Computed values

Compound; Symmetry; Functional; Average volume per atom [Å3/atom]; measured
Ni6InTe2; I4mm, No. 107; r2SCAN+rVV10; 15; -
La4Co3FeO12; P-1, No. 2; DFT-r2SCAN; 11; -
La2SnO; I-42d, No. 122; r2SCAN+rVV10; 27; -
Ba2Cu2HfSe5; C2/m; DFT-r2SCAN; 25; -
NaLa2IrO6; P21/c; DFT-r2SCAN; 13; volume 13.35 Å³/atom (diffraction)
rhombohedral AgSbTe2; -; DFT-r2SCAN; 28; AgSbTe2 (P4/mmm): volume 27.91 Å³/atom (293 K, diffraction)
ordered Hf0.5Ti1.5N; Amm2, No. 38; DFT-r2SCAN; 13; -
Ba2PbUO6; Fm-3m, No. 225; r2SCAN+rVV10; 18; -
Na2Ba6Nb2O9(PO4)2; P-3m1; DFT-HSE06; 15; volume 14.69 Å³/atom (diffraction)
Sr3TiO5; P4/ncc, No. 130; r2SCANh; 16; -
KPbVO4; Pnma, No. 62; DFT-PBEsol; 16; -
ordered CuAlSe0.5S1.5; C2, No. 5; DFT-r2SCAN; 19; -
Mn5Co3; Cmmm, No. 65; OFR2; 11; -
Sm10Sb3Te3; P-62m, No. 189; r2SCAN+rVV10; 29; -
YCu3AgBe; R3m, No. 160; DFT-r2SCAN; 14; -
Mg15PdS16; Im-3m; r2SCANh; 18; -
SnIrSe; P21/c; r2SCAN+rVV10; 20; -
Mg2Ga2SeS4; P-3m1; r2SCAN+rVV10; 21; -
perovskite SrBiO3; -; r2SCAN+rVV10; 15; volume 15.38 Å³/atom (diffraction)
ordered CdTe0.25Se0.5S0.25; I-42m, No. 121; DFT-HSE06; 29; -
Mn7C3; Pnma, No. 62; DFT-r2SCAN; 10; volume 9.46 Å³/atom (298 K, diffraction)
Sn5Se2I6; C2/m, No. 12; r2SCAN+rVV10; 35; -
Li2Zn2W2O9; P-3c1, No. 165; DFT-r2SCAN; 11; -
wurtzite GaP; P63mc, No. 186; r2SCAN+rVV10; 20; GaP (F-43m): volume 20.24 Å³/atom (diffraction)
VSbO5; C2/c, No. 15; r2SCAN+U; 14; -
Ca8La8Mn7Fe8ZrO48; P1; r2SCAN+U; 11; -
BaRhO3; C2/m, No. 12; DFT-r2SCAN; 14; BaRhO3 (P63/mmc): volume 13.78 Å³/atom (diffraction)
BiZr4Te3; P-6m2, No. 187; r2SCAN+D4; 25; -
HfZnGe2; P4/nmm, No. 129; DFT-r2SCAN; 17; -
NaAg5; P6/mmm; DFT-r2SCAN; 21; -
Na2CO3; C2/m; DFT-r2SCAN; 11; volume 11.52 Å³/atom (diffraction)
Bi12Sc11InO48; C2, No. 5; HSEsol; 12; -